Simulation summary

Calculations on KO3I (P21/m) with HSE06@PBE yield a theoretical band gap of 4.07 eV. In experiments on KO3I (P1), the optical gap is 4.02 eV (single crystal, 298 K, optical absorption edge). Calculations on the (11-20) surface of La2SbSe (R-3m) (11.1 Å film) with hybrid DFT (HSE06) yield a density of states within about 0.2 eV of the Fermi level of 0.432 states/eV per atom. Calculations on the IrRh2Ni2Al5 (11-20) surface (R3m) (8.3 Å film) with DFT-PBEsol yield a density of states within about 0.2 eV of the Fermi level of 0.443 states/eV per atom. Calculations on Sc6Cd5Si (Cmmm) with DFT (LDA) yield a density of states within about 0.4 eV of the Fermi level of 0.861 states/eV per atom. With hybrid DFT (HSE06), we obtain for the Ti2Bi (100) surface (I4/mmm) (10.2 Å film) a density of states within about 0.2 eV of the Fermi level of 0.874 states/eV per atom. With DFT-PBEsol, we obtain for the V_Al^{0} defect (site 2 of 2) in Al2B4N5As (Cm) (24-atom cell, from the pure elements) a formation energy of 4.43 eV. Calculations on the As_In^{0} defect (site 1 of 3) in In3Al3P5As (P1) (24-atom cell, from the pure elements) with AM05 (remark: doubtful: it includes the strain energy of another functional's geometry) yield a formation energy of 1.78 eV. With BEEF-vdW, we obtain for Co2PdNi5 (Pbam) a density of states within about 0.4 eV of the Fermi level of 1.359 states/eV per atom, a spin polarisation near the Fermi level of -76.53 % and a largest spin moment on one atom of 1.743 μB. With hybrid DFT (HSE06), we obtain for Cu4Sn3Pb5 (P-43m) a bulk modulus of 55 GPa. With DFT (LDA), we obtain for Ag2F5 (P-1) a density of states within about 0.4 eV of the Fermi level of 0.258 states/eV per atom. With hybrid DFT (HSE06), we obtain for the Gd_Y defect in AlB2-type yttrium diboride (1 in 18) a substitution energy of 0.49 eV. Calculations on the In_Sn defect in Rh7Sn (Fm-3m) (1 in 4) with hybrid DFT (HSE06) (remark: doubtful) yield a substitution energy of 0.48 eV. With hybrid DFT (HSE06), we obtain for the (100) surface of Ni2InTe (Pbcm) (7.9 Å film) a work function of 4.44 eV. Calculations on the Ge_Bi defect in LaYBi2 (R-3m) (1 in 14) with DFT (LDA) (remark: doubtful: it includes the strain energy of another functional's geometry) yield a substitution energy of 0.72 eV. Calculations on the BaLaZn2Si2 (11-20) surface (P-3m1) (8.5 Å film) with DFT (r2SCAN) yield a work function of 2.98 eV. Calculations on a (110) film of Rb2TeO2F4 (about 10 Å thick ({10-10} on the underlying hexagonal axes), with Cs for the outermost Rb) with HISS yield a theoretical smallest direct gap of 6.085 eV. With DFT-PBEsol, we obtain for the (11-20) facet of potassium tantalate (KTaO3) (R-3) (5.4 Å film) an ionization energy of 6.02 eV. Calculations on the Ti2TaNb8 (110) surface (C2/m) (8.6 Å film) with HISS yield a work function of 3.74 eV. With MACE-MPA-0 (machine-learned potential), we obtain for Sc2Mn3Ge (P63/mmc) a volume of 14.8 Å³/atom. Calculations on Al2Co2Ni2CuAg (Cmmm) with DFT (r2SCAN) yield a net magnetic moment of 0.26 μB/atom. Calculations on the Te_Bi defect in RbGaBiH (P3m1) (11.1% Te) with hybrid DFT (HSE06) yield a theoretical widest gap near the Fermi level of 0.218 eV and a theoretical gap between filled and empty levels of 0.000 eV. With r2SCAN+D3(BJ)-ATM, we obtain for the V_Ga^{0} defect (site 2 of 2) in InGaN2 (Cc) (32-atom cell) a theoretical widest gap near the Fermi level of 0.202 eV and a theoretical gap between filled and empty levels of 0.202 eV. In experiments on In0.5Ga0.5N (alloy, wurtzite, P63mc), the band gap is 1.75 eV (film, 295 K, optical absorption). With DFT-PBEsol, we obtain for a neutral Be interstitial in BeZn6S4Te3 (Cm) (28-atom cell, from the pure elements) a formation energy of 2.42 eV. Calculations on lanthanum(III) selenide (La2Se3) (P21/m) with DFT (r2SCAN) yield a lattice constant a of 8.380 Å, a lattice constant b of 4.284 Å and a lattice constant c of 8.563 Å. Calculations on Sb substituting for Pd (site 2 of 2) in Pd2Al (Pnma) (1 in 16) with optB88-vdW (remark: doubtful: it includes the strain energy of another functional's geometry) yield a substitution energy of 1.66 eV. With DFT (r2SCAN), we obtain for a (11-20)-oriented slab of iridium monoboride (IrB) (about 14 Å thick, with Ni for the outermost Ir) a density of states within about 0.2 eV of the Fermi level of 0.311 states/eV per atom. With optB86b-vdW, we obtain for the Li_i^{0} defect in Ga3Al2N2P3 (I-4m2) (50-atom cell, from the pure elements) (remark: doubtful: it includes the strain energy of another functional's geometry) a formation energy of -0.43 eV. Calculations on a (110)-oriented slab of Y4AgAl3 (about 10 Å thick, with Ga for the outermost Al) with HISS yield a work function of 3.33 eV. Calculations on Ba8SbAs3H4 (I4mm) with DFT (r2SCAN) yield a formation energy of -1.08 eV/atom. Calculations on Sn substituting for Mg (13-fold site) in Mg2Ga (P-62c) (8.33% Sn) with DFT (r2SCAN) yield a density of states within about 0.4 eV of the Fermi level of 0.312 states/eV per atom. With r2SCAN+SOC, we obtain for the V_Si^{0} defect (site 2 of 2) in SrLaRu2Si2 (P4mm) (24-atom cell) a density of states within about 0.4 eV of the Fermi level of 0.563 states/eV per atom. Calculations on InSbSe2 (R-3m) with DFT (r2SCAN) yield a volume of 27.2 Å³/atom.